Task: estimate the MACE-MPA-0 (machine-learned potential) result for BaAuO2 (C2/m).
Answer: volume per atom 18.7 Å³/atom

Task: estimate the WC result for KNa2As (R3m).
Answer: volume per atom 31.8 Å³/atom

Experimentally, Mn3Si (Fm-3m) has a volume of 11.67 Å³/atom (diffraction).
Task: estimate the GGA-PBEsol result for Mn3Si (P63/mmc) (remark: not the ground state).
Answer: volume per atom 10.9 Å³/atom

Q: What does PBEsol+U give for SrHfP2O8 (C2/m)?
A: The conduction-band effective mass is 1.54 m₀.

Task: estimate the PET-OMat-S (machine-learned potential) result for Mg3ZnO4 (Imm2) (at a pressure of 12 GPa).
Answer: κl,avg (300 K) 32.44 W/m·K and directionally averaged lattice thermal conductivity at 300 K without isotope scattering 34.02 W/m·K

Task: estimate the r²SCAN result for GeSiO4 (I-4).
Answer: volume per atom 15.3 Å³/atom

Task: estimate the r²SCAN result for AgMn2AlO4 (I-42m) (remark: not the ground state).
Answer: highest Gamma-point phonon wavenumber of the calculated cell 716.4 cm^-1 and largest local spin magnetic moment μ_spin 4.232 Bohr magnetons

Task: estimate the BEEF-vdW result for Sc2NS (R3m).
Answer: volume per atom 14.6 Å³/atom